DFT results

We ran DFT (PBEsol) on Co3Pt3Al2 (#69) (keeping the Co3Au3Al2 lattice) and found that its DOS within ~0.2 eV of E_F is 1.167 states/eV per atom, its spin polarization near the Fermi level is -76.52 % and its maximum site-projected spin moment is 1.611 Bohr magnetons.

When tungsten dioxide (#136) (keeping the PbO2 lattice) is calculated with DFT (PBEsol) (remark: without LO-TO splitting), the ω_max(Γ) is 375 1/cm.

When titanium dioxide (#136) (keeping the SnO2 lattice) is calculated with HSEsol, the theoretical smallest valence-to-conduction band gap at the same k-point is 2.874 eV. Measurements on unstrained TiO2 (anatase, I41/amd) find a smallest direct gap of 3.98 eV (experiment quoted from earlier work).

When LiScO2 (P63/mmc) is calculated with DFT-LDA (remark: without LO-TO splitting), the ω_max(Γ) is 955 1/cm.

We ran DFT (PBE) on a sheet of bismuth selenide and found that its minimum optical phonon frequency ω_min at the Γ point (imaginary modes negative) is 40.30 1/cm.

We ran DFT (PBEsol) on TiSiC2 (#186) and found that its volume per atom is 11.6 Å³/atom.

We ran PBE+D3(BJ) on demicheleite-(Br) (BiSBr) (Pnma) (-3% biaxial strain in the (100) plane) (remark: without LO-TO splitting) and found that its ω_max(Γ) is 291 1/cm. In the lab, unstrained BiSBr (Pnma) shows a highest zone-centre phonon of 286.7 cm⁻¹ (Raman spectroscopy).

We ran PET-OMat-S (machine-learned potential) on SbAlPAs (#9) (remark: doubtful: it relaxed to a cell whose proportions differ from the given one's by over 8%) and found that its heat of formation is -0.10 eV per atom.

When Ge2Bi2Te5 (Cm) (-3% uniaxial strain along [010]) is calculated with HSE06@PBE, the theoretical smallest valence-to-conduction band gap at the same k-point is 0.790 eV.

We ran DFT (PBE) on cobalt monosilicide (#194) (wurtzite-type initial configuration) and found that its volume per atom is 15.0 Å³/atom.

When Ti3Co3PbSi2 (#189) is calculated with DFT (PBEsol), the heat of formation is -0.53 eV per atom.

We ran DFT (PBE) on EuSrO2 (#123) and found that its volume per atom is 16.9 Å³/atom.

We ran DFT (PBEsol) on Hf4AlGa (#97) and found that its volume per atom is 19.4 Å³/atom.

We ran DFT (PBEsol) on polar orthorhombic hafnium oxide (#29) (-2% strain applied along the [100] axis) (remark: without LO-TO splitting) and found that its ω_max(Γ) is 740 1/cm. Experimentally, unstrained HfO2 (P21/c) has a highest zone-centre phonon of 773 cm⁻¹ (Raman scattering).

When antifluorite Mg2Sn (Fm-3m) (+4.5% shear strain between [001] and [110]) is calculated with DFT (r2SCAN), the minimum optical phonon frequency ω_min at the Γ point (imaginary modes negative) is 180.3 1/cm.

We ran DFT (PBE) on ScAlGaN3 (#15) and found that its theoretical E_gap is 2.00 eV.

When ZnMnSeS (#156) is calculated with DFT (PBE), the net magnetic moment μ is 1.25 Bohr magnetons per atom.

We ran DFT-LDA on TaNbAsP (#44) ((001)-plane biaxial strain: -3%) and found that its volume per atom is 15.7 Å³/atom.

When a sheet of BiSbSe3 is calculated with DFT (PBE), the E_vac − E_CBM is 5.06 eV.

We ran DFT (PBE) on aluminum arsenide (#225) (keeping the SnAs lattice) and found that its ⟨d_NN⟩ is 2.902 Å and its average Al-site bond length (6 nearest neighbors) is 2.902 Å.

When Zn4S3Se (#156) is calculated with Stillinger-Weber (force field), the volume per atom is 20.6 Å³/atom.

When Ge3N4 (I-43d) is calculated with DFT-LDA, the volume per atom is 10.9 Å³/atom.

When zinc-blende cadmium sulfide ((001)-plane biaxial strain: -1%) is calculated with DFT (PBE) (remark: without LO-TO splitting), the ω_max(Γ) is 224 1/cm. Experiment gives CdS (F-43m) a highest zone-centre phonon of 246 cm⁻¹ (film, 4.1 nm, 100 K, in situ resonant Raman).

We ran PBE+U on CaCrTaO5 (#15) and found that its maximum site-projected spin moment is 2.870 Bohr magnetons.